First-principles data

compound; symmetry; case; method; remark; result; lab value
NaCuIn2Se4; #42; -; SCAN; -; median energy of optical transitions 4.093 eV; -
face-centered cubic Ar; -; +1.6% biaxial strain in the (111) plane, other dimensions held; SCAN+rVV10; -; "strain-induced change in total energy -0.762 meV per atom; direction-averaged in-plane stress σip (positive for tension) 0.208 GPa"; -
ordered Si0.5Sn0.5; #156; -; MN15-L; -; calculated band gap 0.76 eV; -
ScTi2InN; #123; -; BEEF-vdW; -; cell volume per atom 15.9 A^3/atom; -
AlZrSc5Sn; #38; -; GGA-PBEsol; -; heat of formation -0.37 eV per atom; -
ZnMoCl6; #148; -; GGA-PBEsol; -; "density of electronic states g(E) within roughly 0.2 eV on either side of the Fermi level 0.518 states/eV per atom; spin polarization near EF 99.99 %; maximum spin magnetic moment on a single atom 1.598 μ_B"; -
Fe3Ir2PdNi6; #25; +2.4% biaxial strain in the (001) plane; HSE06 hybrid DFT; -; net magnetization 1.39 μB/atom; -
GaAlPAs; #25; at 6 GPa; evGW0@r²SCAN; -; calculated band gap 1.82 eV; -
ordered In0.4Sc0.6N; #160; -; MACE-MPA-0 (machine-learned potential); -; cell volume per atom 15.3 A^3/atom; -
TaZnPd6; #187; -; r2SCAN meta-GGA; -; density of electronic states g(E) within roughly 0.2 eV on either side of the Fermi level 0.277 states/eV per atom; -
Rh4NiAl5; #123; -; PET-OMat-S (machine-learned potential); -; bulk modulus K 182 GPa; -
Mg2CdZnTe4; #121; -1% biaxial strain in the (001) plane; GGA-PBEsol; -; cell volume per atom 31.9 A^3/atom; -
Pd2AgCu3; Fddd; -; AM05; doubtful: it includes the strain energy of another functional's geometry; heat of formation -0.04 eV per atom; -
TiPd2Ag4; #12; -; EAM (force field); doubtful: it relaxed to a cell whose proportions differ from the given one's by over 8%; cell volume per atom 16.5 A^3/atom; -
C14H10Br4FeS9; P-1; at 4 GPa; rVV10; without LO-TO splitting; highest Γ-point phonon frequency 3070 cm^-1; -
ZnSiAs2; Pna21; -; HSE06 hybrid DFT; -; cell volume per atom 21.7 A^3/atom; -
Ti2TaS2Se4; P3m1; -; HSE06+D3(BJ); -; density of electronic states g(E) within roughly 0.2 eV on either side of the Fermi level 0.200 states/eV per atom; -
Hf4Mn; #72; +0.5% biaxial strain in the (001) plane; GGA-PBEsol; -; "a-axis lattice constant 5.809 Å; lattice parameter b 12.70 Å; c lattice constant 5.305 Å; volumetric mass density 13.04 g/cm3; average distance from each atom to its closest neighbor 2.642 Å; smallest first-neighbour distance of hafnium 2.563 Å"; -
AsTe; #225; -1% uniaxial strain along [001]; HISS+SOC; -; calculated band gap 0.00 eV; -
Cu3GaTe4; #121; -; PET-OMat-S (machine-learned potential); -; bulk modulus K 51 GPa; -
C4H5N3O2; #1; +1% uniaxial strain along [010]; r²SCAN+D3(BJ); doubtful; me* 3.27 m₀; -
Ag2MgSnSTe3; #9; on the lattice of Ag2CdSnSTe3; HISS; -; calculated min. direct gap 1.203 eV; -
Li2Ti3TaO8; #212; -; GGA-PBEsol; -; calculated band gap 0.00 eV; -
ZrO2; P42/nmc; +2.25% shear strain between [001] and [110]; GGA-PBEsol; doubtful; directional harmonic mean hole mass ⟨1/mh*⟩⁻¹ 1.543 m₀; -
C5H4N2O3S2; #2; at 1 GPa; r²SCAN+rVV10; -; cell volume per atom 10.2 A^3/atom; C5H4N2O3S2 (P-1) at ambient pressure: volume = 11.38 Å³/atom (293 K, diffraction)
Mg3TaAu4; P4/mmm; -; GGA-PBEsol; -; lowest zone-center optical phonon frequency (negative if imaginary) 46.05 cm^-1; -
Ti2VPd12; I4/m; -; GGA-PBEsol; -; "density of electronic states g(E) within roughly 0.4 eV on either side of the Fermi level 0.946 states/eV per atom; spin polarization near EF 5.12 %; maximum spin magnetic moment on a single atom 1.064 μ_B"; -
BaSe; #194; -; GGA-PBEsol; -; bulk modulus K 39 GPa; BaSe (Fm-3m): bulk modulus = 41.5 GPa
Bi2Te3; #166; at 1 GPa; r2SCAN meta-GGA; -; volume change -2.180 %; -
SnPb2STe2; #44; -; HSE06 hybrid DFT; -; calculated band gap 0.53 eV; -
ordered ZrS0.5Se1.5; #6; -; HSE06 hybrid DFT; -; calculated band gap 1.10 eV; -
Ba4Hf3S10; I4/mmm; +3.6% shear strain between [100] and [001]; HSE06 hybrid DFT; -; calculated min. direct gap 1.713 eV; -